Computed values

PBEsol gives As2 Cr1 K1 S7 (C2) ((001) biaxial strain, ε = +2.4%) a CBM effective mass of 0.36 m_0.

PET-OMat-S (machine-learned potential) gives Mn1 Te2 Zn1 (P-4m2) (remark: not the ground state) a volume of 30.7 A^3/atom.

optB86b-vdW gives Ge1 Nb1 (Fm-3m) an elastic stiffness constant C44 of 21.50 GPa, a Poisson's ratio (Voigt–Reuss–Hill average) of 0.339, a longitudinal sound speed in the polycrystalline material of 5.370 km s⁻¹, a transverse acoustic velocity vT in polycrystalline form of 2.649 km s⁻¹ and a Debye temperature ΘD from the average sound velocity of 336.9 K.

PET-MAD-S 1.6 (machine-learned potential) predicts that Al1 Cu1 Nb2 (Pmmm) ((001) biaxial strain, ε = +2%) (remark: without LO-TO splitting) has a highest-frequency Γ mode without LO–TO splitting of 330 cm-1.

PBE predicts that Ge7 Si1 (Cm) ((010) biaxial strain, ε = -2%) has an electronic density of states near the Fermi level (within about 0.2 eV) of 0.027 states/eV per atom, a strain energy per atom of 9.194 meV per atom and a direction-averaged in-plane stress σip (positive for tension) of -3.217 GPa.

PBE+D3 predicts that C1 Ge1 Rb4 S2 Si2 (Cm) (under uniaxial strain of +1.6% in the [100] direction) (remark: doubtful) has a hole conductivity effective mass (directional harmonic mean) of 1.878 m_0.

PBE predicts that Mo1 Si4 W1 (Cmmm) ((100) biaxial strain, ε = -3%) has a computed bandgap energy of 0.00 eV.

HSE06@PBE gives W4S3Se5 (P3m1) (+2% biaxial strain in the (0001) plane) a computed bandgap energy of 1.08 eV.

PET-OMat-S (machine-learned potential) gives N2 Ti1 Zr1 (Pmmn) a volume of 10.9 A^3/atom.

In the lab, unstrained ZnPtF6 (R-3) shows a volume of 12.37 Å³/atom (diffraction). PBEsol predicts that ZnPtF6 (R-3) (+1% uniaxial strain along [11-20]) has a volume of 12.4 A^3/atom.

r2SCAN gives Co7 Ta1 (P4/mmm) an electronic density of states near the Fermi level (within about 0.2 eV) of 0.692 states/eV per atom, a spin polarisation in the vicinity of the Fermi level of -84.94 % and a maximum site-projected spin moment of 2.069 μB.

MACE-MPA-0 (machine-learned potential) predicts that Mg1 O3 Ru1 (R-3) has a volume of 10.8 A^3/atom.